Computed values

CuAgIrBr6 (space group R3), -1.2% biaxial strain parallel to (0001) / HSE06+D3(BJ) / largest atomic spin magnetic moment 0.369 μ_B
Pb6CdSe7 (space group I4/mmm) / GGA-PBEsol / electron effective mass m* 0.14 m0
Ni2Cr3O8 (space group Cmc21) / PBE+U / a 5.914 Å / cell parameter along the b axis 10.07 Å / lattice parameter c 9.304 Å
AgSeO3 (space group P21/m) / B1WC / calculated band gap Eg 1.8 eV
La4BiAs2Te (space group Imma) / PET-OMat-S (machine-learned potential) / V/N 33 Å3/atom
Ca2MnO4 (space group I4/mmm) / LDA (remark: not the ground state) / near-Fermi-level density of states (DOS, window half-width ≈ 0.2 eV) 0.251 states/eV per atom / spin polarization around the Fermi energy 92.09 % / largest atomic spin magnetic moment 2.504 μ_B [lab value: ordered moment = 2 μB (tetragonal, for Mn, 4.2 K)]
rocksalt GaN (space group Fm-3m), +1.5% biaxial strain parallel to (110) / N12 / V/N 9 Å3/atom [lab value: unstrained GaN (P63mc): volume = 11.52 Å³/atom (diffraction)]
Nb2Ru (space group P-3m1) / GGA-PBEsol / bulk modulus 236 GPa
Zr3Cu4SiGe (space group P-6) / AM05 / near-Fermi-level density of states (DOS, window half-width ≈ 0.2 eV) 0.376 states/eV per atom
PrCuAl3 (space group I4mm), at the lattice parameters of PrAgAl3 / HSE / net magnetization 0.4 Bohr magnetons per atom
HfTa4C3N (space group Cm), -0.5% [100] uniaxial strain / TPSS / near-Fermi-level density of states (DOS, window half-width ≈ 0.2 eV) 0.426 states/eV per atom
SrCd2Cl6 (space group C2/m) / r²SCAN / electron effective mass m* 0.46 m0
CoPt2Cu (space group P4/mmm) / SevenNet-0 (machine-learned potential) / ΔHf -0.1 eV/atom
MnFeCo3PtNi2 (space group P2/m), +3.6% biaxial strain parallel to (001) / r²SCAN / net magnetization 1.7 Bohr magnetons per atom
InGa2N2Sb (space group P3m1) / r2SCAN+rVV10 / density 6.095 g/cc / nearest-neighbor distance averaged over all atoms 2.116 Å / a 3.292 Å / average first-shell bond length around the Ga site 1.993 Å
CdI2-type SiS2 / r2SCANh / calculated lowest direct band-gap energy E_dir 2.957 eV
CsCaSbCl6 (space group P312), +1% (0001) biaxial strain, out-of-plane dimension fixed / HSE / calculated band gap Eg 4.5 eV
ZrTiSe4 (space group P2/m), -3% uniaxial strain along [010] / vdW-DF3-opt2 / calculated band gap Eg 0.0 eV
C8H20AuF6N4P (space group C2/m) / r2SCAN+D3(BJ) / V/N 9 Å3/atom [lab value: volume = 9.40 Å³/atom (90 K, diffraction)]
Ba7AlBi2O2 (space group I4/mmm) / MACE-MPA-0 (machine-learned potential) (remark: without LO-TO splitting) / highest optical phonon frequency at Γ 183 cm^-1
Sr3CaAg8 (space group C2) / r²SCAN / V/N 25 Å3/atom
B2 RhAl (space group Pm-3m), +0.75% biaxial strain parallel to (001) / MACE-MPA-0 (machine-learned potential) / energy relative to the unstrained structure 1.548 meV per atom / average of the two in-plane principal stresses (tension taken as positive) 2.435 GPa
In7GaAs4Bi4 (space group Pm), +0.5% [010] uniaxial strain / GGA-PBEsol / V/N 32 Å3/atom
AuCu5 (space group P-62m) / HSE / bulk modulus 129 GPa
Rb2Pt3S4 (space group Fmmm), -3% biaxial strain parallel to (001) / GGA-PBEsol / V/N 24 Å3/atom [lab value: unstrained Rb2Pt3S4 (Fmmm): volume = 25.59 Å³/atom (diffraction)]
Cd4Mg3S6Se (space group R3m) / PET-MAD-S 1.6 (machine-learned potential) / bulk modulus 57 GPa
KAs4N3O6 (space group P6/mmm) / HSE06+D3(BJ) / calculated lowest direct band-gap energy E_dir 4.459 eV / optical transition energy (median) 8.621 eV
Nb3B4 (space group Immm), +3.6% uniaxial strain along [100] / r²SCAN / near-Fermi-level density of states (DOS, window half-width ≈ 0.2 eV) 0.277 states/eV per atom / energy relative to the unstrained structure 19.95 meV per atom / uniaxial stress σ (positive in tension) 16.71 GPa
Sc2Ir4SnGe (space group P4/nmm) / HSE / ΔHf -0.9 eV/atom
B2 MgLa (space group Pm-3m) / r²SCAN / ΔHf -0.1 eV/atom [lab value: formation enthalpy = -24.3 kJ/mol (β-brass type, 292 K)]
Fe4CoPt3 (space group P4/mmm) / r²SCAN / net magnetization 1.9 Bohr magnetons per atom
Cd2Mg4S3Se3 (space group P3m1) / PET-MAD-S 1.6+D3(BJ) (machine-learned potential) / elastic stiffness coefficient c44 15.47 GPa / Poisson's ratio (Voigt–Reuss–Hill average) 0.354 / polycrystalline P-wave velocity 4.632 km/s / transverse acoustic velocity vT in polycrystalline form 2.202 km/s / ΘD (elastic) 252.7 K